DFT results

Compound & Symmetry & Case & Theory & Result & lab value \\
\hline
zinc-blende indium bismuthide & - & (211) facet & r2SCAN+rVV10 & surface energy 0.51 J/m² & - \\
TiTa2Mo & F-43m & - & r2SCAN+rVV10 & density 12.49 g/cm³; energy above competing phases 130 meV/atom; cohesive energy 6.89 eV/atom; states at Fermi level 1.47 per eV per atom & - \\
NiMnO2(OH) & Cmc21 & - & r2SCAN & density 4.94 g/cm³; energy above competing phases -9 meV/atom; cohesive energy 4.66 eV/atom & - \\
Sc3MgC4 & Immm & (110) surface & r2SCAN & surface energy 1.52 J/m² & - \\
Hg8In & I4/mmm & (110) facet & r2SCAN+rVV10 & surface energy 0.45 J/m² & - \\
silver tetrachloroaluminate & I-4 & - & r2SCAN+rVV10 & net moment 0.00 μB per atom & - \\
Mg3ZnS4 & P-43m & - & r2SCAN+rVV10 & net moment 0.00 μB per atom & - \\
TiW2O8 & C2/c & - & r2SCAN & net moment 0.00 μB per atom & - \\
Y4GaS3 & I4/mmm & - & anisotropic Eliashberg theory in r2SCAN & superconducting temperature by anisotropic Eliashberg theory in r2SCAN, with any correction for spin-orbit coupling 0.0 K & - \\
Sc4SbS2 & C2/m & spin-orbit: if heavy & the Boltzmann equation for a metal (r2SCAN, scaled by Ziman's formula, with PBEsol's spin-orbit correction) & phonon-limited resistivity at 77 K by Ziman's formula in r2SCAN, with any correction for spin-orbit coupling 8.51 μΩ cm & - \\
nickel metavanadate & P21/c & (010) facet & r2SCAN+U & surface energy 0.75 J/m² & - \\
Pt6B & C2/c & (021) facet & r2SCAN & work function 5.45 eV & - \\
CaMoN3 & C2/m & (111) facet & r2SCAN & ionization potential 4.63 eV & - \\
palladium(II) selenide & P42/m & (111) facet & r2SCAN & surface energy 0.76 J/m² & - \\
MnP-type PdGe & Pnma & - & isotropic Eliashberg theory in r2SCAN & superconducting temperature by isotropic Eliashberg theory in r2SCAN, with any correction for spin-orbit coupling 0.0 K & - \\
Ag2GeS3 & Cmc21 & - & r2SCAN & volume 22.4 Å³ per atom & volume 22.06 Å³/atom (diffraction) \\
Mg2MnPd6 & Pnma & - & r2SCAN & volume 15.2 Å³ per atom & - \\
lithium indium telluride & I-42d & - & HSE06+D3 & energy of formation -0.71 eV per atom & - \\
Ce2PtGa & Amm2 & - & r2SCAN & density 9.09 g/cm³; energy above competing phases 45 meV/atom; cohesive energy 4.98 eV/atom; states at Fermi level 1.14 per eV per atom & - \\
Sc4SiTe3 & R-3m & - & r2SCAN & shear modulus 41 GPa; Young's modulus 101 GPa & - \\
Er2PtAu & Pmc21 & (102) facet & r2SCAN & surface energy 1.15 J/m² & - \\
2H-CuAlO2 & P63/mmc & - & the Bethe-Salpeter equation for an X-ray absorption spectrum (on r2SCAN's bands) & cross-section at the first peak of the O K edge by the Bethe-Salpeter equation 1.04 Mb & - \\
Gd3CuO6 & P-1 & temperature: 300 & r2SCAN & share of the heat-carrying phonons' scattering that is by four-phonon collisions at 300 K by the Boltzmann equation in r2SCAN 15.0 %; free path beyond which half of the heat is carried at 300 K by the Boltzmann equation in r2SCAN 15.7 nm & - \\
Ag2CdSiS4 & Pmn21 & - & r2SCAN-L & mean shielding of ¹¹³Cd 3322 ppm; spread of ¹¹³Cd's shielding between its sites 0 ppm & - \\
AgAsO2 & C2 & - & r2SCAN & volume 16.7 Å³ per atom & - \\
MnP-type nickel monosilicide & - & - & fully quasi-harmonic phonons in HSE06 (with r2SCAN's k-mesh correction) & mean linear thermal expansion at 300 K in the full quasi-harmonic approximation by HSE06 9.8 10⁻⁶/K & NiSi (Pnma): linear thermal expansion coefficient 12 10⁻⁶/K (approximate average for polycrystalline thin film) \\
CeGaSbO6 & P312 & - & r2SCAN & bulk modulus 175 GPa & - \\
Sc3Ga5O12 & Ia-3d & - & G₀W₀@r2SCAN (with r2SCAN's spin-orbit coupling added) & calculated least direct gap by G0W0 with spin-orbit coupling 6.28 eV; calculated excess of the least direct gap over the band gap by G0W0 with spin-orbit coupling 0.00 eV & - \\
BiSbTe3 & R3m & - & r2SCAN+rVV10 & volume 34.1 Å³ per atom & - \\
Mg8ZnN6 & P63/mcm & - & AMSET without the carriers' screening of phonons (r2SCAN's bands fitted to HSE06's, with spin-orbit coupling) & mobility of holes at 900 K by AMSET 1 cm²/(V s); peak power factor with holes at 900 K by AMSET 6.5 μW/(cm K²); Seebeck coefficient with 10¹⁹ holes per cm³ at 900 K by AMSET 573 μV/K; peak figure of merit with holes at 900 K for an assumed lattice 0.47; mobility of holes at 900 K by AMSET along the second-best axis 2 cm²/(V s); rate at which polar phonons scatter holes in the pure crystal at 900 K 629.7 per ps & - \\
CdGaON & Pmn21 & - & r2SCAN & density 6.59 g/cm³; energy above competing phases 63 meV/atom; cohesive energy 3.78 eV/atom & - \\
Hf4TaN4 & I4/m & - & r2SCAN+rVV10 & ratio of the second-greatest to the greatest of the three principal plasma energies 1; share of sunlight that a flat surface absorbs 40 %; transmittance of daylight through a film 10 nm thick 24 %; plasmonic quality −ε1/ε2 at 633 nm 0.13; reflectance at 633 nm 60 %; contrast of the reflectance between polarisations at 633 nm 21 points & - \\